{"compound": "Fe5Co2Pt2Ni", "space_group": "P2/m", "method": "MACE-MPA-0 (machine-learned potential)", "cell volume per atom [Å³ per atom]": 13}
{"compound": "(110) zinc-blende aluminum arsenide surface", "space_group": "F-43m", "system": "6.1 Å film", "method": "SCAN", "ionisation energy [eV]": 5.6, "observed": "AlAs (F-43m): ionisation energy = 6 eV"}
{"compound": "monoclinic copper diphosphide", "space_group": "P2_1/c", "method": "B3LYP", "computed largest energy gap near the Fermi level [eV]": 1.950, "computed HOMO-LUMO gap [eV]": 1.950, "observed": "band gap = 1.55 eV (optical absorption edge at room temperature)"}
{"compound": "La2YH6F3", "space_group": "R-3m", "method": "r²SCAN", "enthalpy of formation [eV/atom]": -1.8}
{"compound": "SrPd2BiP", "space_group": "I4mm", "system": "(110) surface, 8.9 Å film", "method": "optB88-vdW", "computed band gap [eV]": 0.0}
{"compound": "(010) monoclinic ZrTaN2 surface", "space_group": "C2/m", "system": "4.6 Å film", "method": "PBEsol", "work function [eV]": 3.8}
{"compound": "monoclinic Mg2ZnCd3O6", "space_group": "Cm", "method": "SevenNet-l3i5 (machine-learned potential)", "B_0 [GPa]": 104}
{"compound": "wurtzite CdS", "space_group": "P63mc", "method": "r²SCAN", "cell volume per atom [Å³ per atom]": 25, "observed": "volume = 25.12 Å³/atom (diffraction)"}
{"compound": "TiAl2", "system": "(010) surface slab, about 12 Å thick, with Co for the outermost Al", "method": "PBE", "magnetization M [Bohr magnetons per atom]": 0.0}
{"compound": "(110) cubic europium monoxide surface", "space_group": "Fm-3m", "system": "5.3 Å film", "method": "r²SCAN", "remark": "doubtful", "mean density of states in a window of roughly ±0.2 eV centred on E_F [states/eV per atom]": 0.685, "spin polarization around the Fermi energy [%]": 99.97}
{"compound": "NaLi6Sc", "space_group": "R-3m", "system": "Zn substituting for Li (next to 4 Li, 1 Na and 3 Sc), 1 in 24", "method": "optB86b-vdW", "mean density of states in a window of roughly ±0.4 eV centred on E_F [states/eV per atom]": 0.767}
{"compound": "CaF2-type PtGa2", "method": "r²SCAN", "remark": "doubtful", "mean density of states in a window of roughly ±0.4 eV centred on E_F [states/eV per atom]": 0.415}
{"compound": "Co2Pd", "system": "(110) surface slab, about 7 Å thick ({100} on the underlying cubic axes), with Ir for the outermost Pd", "method": "PBEsol", "work function [eV]": 5.1}
{"compound": "monoclinic HfZr2TiN4", "space_group": "P2/m", "system": "W substitutional on Zr (W_Zr) (site 2 of 2), 1 in 8", "method": "r²SCAN", "lattice parameter along the a axis [Å]": 5.444, "lattice parameter b [Å]": 3.167, "unit-cell edge length c [Å]": 5.517, "avg. dopant–NN distance (6 neighbors) [Å]": 2.264, "change in cell volume per atom [%]": -1.227}
{"compound": "bcc Fe", "space_group": "Im-3m", "system": "(110) surface, 4.0 Å film", "method": "PET-OMat-S (machine-learned potential)", "surface energy γ [J m⁻²]": 2.6, "observed": "Fe (Im-3m): mean surface energy = 1.95 J/m² (in ultra high vacuum or helium)"}
{"compound": "monoclinic VSnS4", "space_group": "C2/m", "system": "freestanding sheet, 1 layer", "method": "PBE+D3(BJ)", "work function [eV]": 5.9}